Calculated properties

crystal	space group	measured	theory	remark	computed band gap E_g [eV]
CsTlY2Se4	P2/m	-	r2SCAN+rVV10	-	1.99
RbBa2Nb3O10	P4/mmm	-	r²SCAN	-	1.92
NaCuSnSe2	P4/nmm	-	HSE	-	0.68
Cs5S2Cl	Pna2_1	-	HSE	-	2.79
CsTlI2	Fm-3m	-	HSEsol	-	3.54
Cs2MgScCl6	P-6m2	-	r2SCAN+rVV10	-	0.67
KDy(SO4)2	P-3m1	-	HSE	4f levels left out	7.20
BaNiC2	P4/nmm	-	HSE	-	0.86
MgTiO2	P6_3/mmc	-	r2SCANh	-	1.75
CsBiF6	R-3	-	G0W0 with spin-orbit coupling	-	7.47
Cu3VTeS3	R3m	-	HSE	-	1.64
Ca2CuO2Cl2	I4/mmm	optical gap 2.04 eV (charge-transfer peak in steady-state reflectivity at room temperature)	HSE	-	3.06
quartz-type BAsO4	P3_121	-	HSE	-	6.65
K2AgAuI6	C2/m	-	HSE	-	1.14
Pb2InF7	Cm	-	r2SCAN+rVV10	-	4.09
K2MoBr4	P4/mmm	-	r2SCAN+U+rVV10	-	3.71